crystal & space group & experiment & functional & V/N [Å³ per atom] \\
\hline
O$_4$SnTi & Pmn2$_1$ & - & rigid-ion Morse (force field) & 11.2 \\
MgSeTeZn & R3m & - & MACE-MPA-0 (machine-learned potential) & 29.0 \\
hexagonal Cl$_3$La & - & - & r2SCAN+D3(BJ)-ATM & 26.5 \\
KLaO$_6$Si$_2$ & Pmn2$_1$ & - & GGA-PBEsol & 15.6 \\
Al$_2$GaInN$_4$ & Pm & - & PET-OMAD-S+D3(BJ) (machine-learned potential) & 11.7 \\
C$_2$NbSi & R3m & - & GGA-PBEsol & 12.1 \\
Hf$_2$O$_8$TiV & C222 & - & PET-OMat-S (machine-learned potential) & 12.9 \\
Bi$_4$Sb$_4$Se$_3$Te$_3$ & Cm & - & GGA-PBE & 32.6 \\
O$_4$SiZr & I$\bar{4}$m2 & O4SiZr (I41/amd): volume = 10.88 Å³/atom (diffraction) & PW91 & 23.9 \\
Al$_2$In$_2$SSe$_5$ & C2 & - & GGA-PBEsol & 22.2 \\
Cd$_2$SSe & P$\bar{4}$m2 & - & GGA-PBEsol & 26.5 \\
vacancy-ordered double perovskite Cs2SnCl6 & Fm-3m & volume = 30.77 Å³/atom (diffraction) & PET-MAD-S 1.6 (machine-learned potential) & 31.9 \\
C$_2$HgPbTi$_4$ & P$\bar{6}$m2 & - & PET-OMAD-S (machine-learned potential) & 14.8 \\
L10 AuPd & P4/mmm & - & EAM (force field) & 15.8 \\
V2AlB2 & Cmmm & - & GGA-PBEsol & 10.1 \\
Y4S3O3 & Pnc2 & - & r²SCAN & 20.9 \\
AuIn$_2$Ni$_2$ & P3m1 & - & MACE-MPA-0 (machine-learned potential) & 17.5 \\
Co$_5$FeNiPt & Immm & - & EAM (force field) & 11.3 \\
VB2 & Cmmm & VB2 (P6/mmm): volume = 7.93 Å³/atom (295 K, diffraction) & MACE-MPA-0 (machine-learned potential) & 7.8 \\
Cd$_4$Li$_8$PdSn$_3$ & Pm$\bar{3}$m & - & MACE-MPA-0 (machine-learned potential) & 18.0 \\
GeSi & Pnma & - & CHGNet 0.3.0 (machine-learned potential) & 22.1 \\
cubic perovskite CaF$_3$Rb & - & volume = 17.56 Å³/atom (diffraction) & GGA-PBE & 18.4 \\
CrSi2-type Ge$_2$Nb & - & - & GGA-PBE & 16.4 \\
AlGaP$_2$ & P3m1 & - & GGA-PBEsol & 20.3 \\